With r2SCAN, we obtain for Hf8N5 (P-4m2, no. 115) (uniaxial strain ∥ [001]: +2.4%) a mean transverse strain of -0.520 %.
Calculations on PbZnTe2 (P-4m2, no. 115) (keeping the CdZnTe2 lattice) with LDA yield a calculated band gap of 0.0 eV.
With RPBE, we obtain for ordered In0.5Al0.5Bi (Pmmm, no. 47) a bulk modulus of 42 GPa.
Calculations on BaSrHfZrO6 (P4/nmm) with r2SCAN yield a volume of 14 Å³ per atom.
With PBE, we obtain for HfTi5N6 (P-1, no. 2) (biaxial ε_∥ = -2.4%, (100) plane) (remark: doubtful: it relaxed to a cell whose proportions differ from the given one's by over 8%) a volume of 10 Å³ per atom.
Calculations on Ag2GeWSe6 (R3, no. 146) with PET-OMat-S (machine-learned potential) yield an energy of formation of -0.1 eV per atom.
With PBE, we obtain for 2H-Ge (remark: without LO-TO splitting) a top optical phonon of 272 cm⁻¹. When Ge (P63/mmc) is measured, the highest zone-centre phonon is 299 cm⁻¹ (4-layer polytype, powder, Raman).
With PBE, we obtain for ilmenite-type LiNbO3 (R-3) (remark: doubtful: it includes the strain energy of another functional's geometry) an energy of formation of -2.6 eV per atom. In experiments on LiNbO3 (rhombohedral, R3c), the formation enthalpy is -1342 kJ/mol, or -2.782 eV/atom (powder, 298 K, oxide melt solution calorimetry with thermochemical cycle).
Calculations on Cu2ScAlO4 (P-3m1, no. 164) with r2SCAN+rVV10 yield a bulk modulus of 167 GPa.
With EAM (force field), we obtain for hcp Ru (P63/mmc) (-2.4% biaxial strain in the (11-20) plane) a lowest optical phonon at the zone centre (negative if imaginary) of 110.5 cm⁻¹.
Calculations on rock-salt CsH with PBEsol yield a static permittivity of 10.
Calculations on MgSiSb2 (I-42d, no. 122) with HSE06@PBE yield a calculated smallest direct gap of 1.435 eV.
With MACE-MPA-0 (machine-learned potential), we obtain for La3GaN4 (Pm-3m) a shear modulus (Hill average) of 49.00 GPa, a Young's modulus (Hill average) of 128.8 GPa, an elastic constant C11 of 165.7 GPa, an elastic constant C12 of 90.54 GPa and an elastic constant C44 of 58.52 GPa.
Calculations on hexagonal HfB2 with SCAN yield a volume of 10 Å³ per atom. Measurements on it find a volume of 9.90 Å³/atom (diffraction).
Calculations on ordered Ti0.5Zr0.5C (P63mc, no. 186) with LDA yield a calculated band gap of 0.4 eV.
With r2SCAN, we obtain for ZrSi3O8 (C2/m, no. 12) an energy of formation of -3.0 eV per atom.
Calculations on CuAu-type NaBi (pressurized to 1.5 GPa) with CHGNet 0.3.0 (machine-learned potential) yield a volume of 28 Å³ per atom.
With PBE+U, we obtain for MgPtVO4 (Imma, no. 74) a volume of 12 Å³ per atom.
With PBE+U, we obtain for Sr2MnOF6 (Cc, no. 9) a volume of 14 Å³ per atom.
With r2SCAN, we obtain for a sheet of VCrCl6 (+0.5% uniaxial strain in its plane, at right angles to a shortest lattice vector) an ionization potential of 6.6 eV.
Calculations on Co2PBr (R3m, no. 160) with SevenNet-l3i5 (machine-learned potential) (remark: without LO-TO splitting) yield a top optical phonon of 573 cm⁻¹.
Calculations on LiGa (Fd-3m) with PBEsol yield a volume of 14 Å³ per atom. In the lab, LiGa (Fd-3m) shows a volume of 14.54 Å³/atom (diffraction).
Calculations on ordered Si0.5Ge0.25Sn0.25 (Cm, no. 8) (biaxial ε_∥ = -0.5%, (001) plane) with PBEsol yield a longest distance from Ge to its first shell of neighbours of 2.643 Å and a strain normal to the (001) plane of 0.204 %.
Calculations on Se (P3121, no. 152) with LDA yield a volume of 23 Å³ per atom. Experiment gives it a volume of 26.10 Å³/atom (diffraction).